First-principles data

CaTaN2 (R-3m) by Ziman's formula (on r2SCAN's electron-phonon coupling, with PBEsol's spin-orbit correction) → rise of the phonon-limited resistivity with temperature at 300 K 0.387 % per K
Y₂Rh₃Ga₅ intermetallic (Ibam, #72), (011) surface by r2SCAN → work function 4.05 eV
1T-platinum disulfide by rev-vdW-DF2 → volume 18.2 Å³ per atom; vs experiment: volume = 18.26 Å³/atom (diffraction)
Ca₃Ni₂Sn₇ intermetallic (Cmmm, #65), (151) surface, no spin by r2SCAN+rVV10 → surface energy 0.78 J/m²
PbGa₂O₄ (lead gallium oxide) (Ama2, #40) by Boltzmann equation in r2SCAN → share of the lattice thermal conductivity that is tunnelling between modes at 300 K by the Boltzmann equation in r2SCAN 25.97 %, ratio of the best direction's lattice thermal conductivity to the worst's at 300 K by the Boltzmann equation in r2SCAN 1.15, lattice thermal conductivity in r2SCAN at 300 K in the worst direction 1.14 W/(m K), mean width of the phonons, as a share of their frequency, at 300 K by the Boltzmann equation in r2SCAN 4.93 %, mean lattice thermal conductivity at 300 K by the Boltzmann equation in r2SCAN 1.21 W/(m K)
LiGd₄CuO₈ (lithium gadolinium copper oxide) (Cmmm, #65) by Boltzmann equation in r2SCAN → share of the lattice thermal conductivity that is tunnelling between modes at 300 K by the Boltzmann equation in r2SCAN 10.80 %, mean width of the phonons, as a share of their frequency, at 300 K by the Boltzmann equation in r2SCAN 3.35 %
ordered Ge₀.₅Si₀.₅S₂ (I4̄, #82) by Boltzmann equation in r2SCAN → share of the lattice thermal conductivity that is tunnelling between modes at 300 K by the Boltzmann equation in r2SCAN 0.54 %, ratio of the best direction's lattice thermal conductivity to the worst's at 300 K by the Boltzmann equation in r2SCAN 1.34, lattice thermal conductivity in its worst direction at 300 K by the Boltzmann equation in r2SCAN 8.28 W/(m K), mean width of the phonons, as a share of their frequency, at 300 K by the Boltzmann equation in r2SCAN 0.69 %, mean lattice thermal conductivity at 300 K by the Boltzmann equation in r2SCAN 9.21 W/(m K)
Ti₆ON (P3̄1c, #163) by r2SCAN → density 4.82 g/cm³, energy above competing phases 15 meV/atom, cohesive energy 5.77 eV/atom, states at Fermi level 0.71 per eV per atom